Simulation summary

Calculations on copper gold oxide (CuAuO$_{2}$) [P$\bar{3}$m1] with GGA-PBEsol yield a D$_{calc}$ of 10.98 g cm⁻³, an average nearest-neighbor distance ⟨d$_{NN}$⟩ of 2.131 Å, a lattice parameter a of 2.899 Å and a mean distance between the copper site and the 8 closest atoms of 2.206 Å.
Calculations on ordered K$_{1.5}$Rb$_{1.5}$Bi [P$\bar{6}$m2] with r2SCAN meta-GGA yield a D$_{calc}$ of 3.375 g cm⁻³, an average nearest-neighbor distance ⟨d$_{NN}$⟩ of 3.691 Å, a lattice parameter a of 6.334 Å, a c-axis lattice parameter of 11.21 Å and an avg. 1NN shell distance (Rb site) of 3.922 Å.
Calculations on rock-salt LuTe [Fm-3m] with GGA-PBEsol yield a D$_{calc}$ of 9.547 g cm⁻³, an average nearest-neighbor distance ⟨d$_{NN}$⟩ of 2.974 Å, a lattice parameter a of 5.949 Å and a mean distance between the lutetium site and the 6 closest atoms of 2.974 Å. Experimentally, it has a = 5.961 Å (diffraction).
Calculations on NbS2 [P-3m1] with PBE+D3(BJ) yield a D$_{calc}$ of 4.783 g cm⁻³, an average nearest-neighbor distance ⟨d$_{NN}$⟩ of 2.467 Å, a lattice parameter a of 3.317 Å, a c-axis lattice parameter of 5.722 Å and a mean distance between the niobium site and the 6 closest atoms of 2.467 Å. Experimentally, NbS2 (P-3m1) has a = 3.42, c = 5.938 Å (film, 293 K, synchrotron powder XRD). Experimentally, NbS2 (phase not stated) has a density of 4.4 g/cm³.
Calculations on vanadium selenide (VSe$_{4}$) [C2/c] with r2SCAN+D3(BJ) yield a D$_{calc}$ of 5.147 g cm⁻³, an average nearest-neighbor distance ⟨d$_{NN}$⟩ of 2.342 Å, a lattice parameter a of 13.28 Å, a b-axis lattice constant of 10.79 Å, a c-axis lattice parameter of 7.068 Å and a β angle of the conventional unit cell of 110.8 °.
With DFT-LDA, we obtain for sodium indium double tungstate [P2] a D$_{calc}$ of 7.425 g cm⁻³ and an average nearest-neighbor distance ⟨d$_{NN}$⟩ of 1.896 Å. In experiments on NaInW2O8 (P2/c), the density is 7.14 g/cm³ (X-ray density, X-ray diffraction).
Calculations on Ag4HfS4 [I-42m] with GGA-PBE yield a D$_{calc}$ of 5.759 g cm⁻³, an average nearest-neighbor distance ⟨d$_{NN}$⟩ of 2.506 Å, a lattice parameter a of 6.116 Å, a c-axis lattice parameter of 11.38 Å and an avg. 1NN shell distance (Ag site) of 2.659 Å.
Calculations on ordered HgS$_{0.5}$Se$_{0.5}$ [R$\bar{3}$m] with rVV10 yield a D$_{calc}$ of 8.936 g cm⁻³, an average nearest-neighbor distance ⟨d$_{NN}$⟩ of 2.858 Å, a lattice parameter a of 4.061 Å, a c-axis lattice parameter of 20.00 Å and a closest interatomic contact involving mercury of 2.839 Å.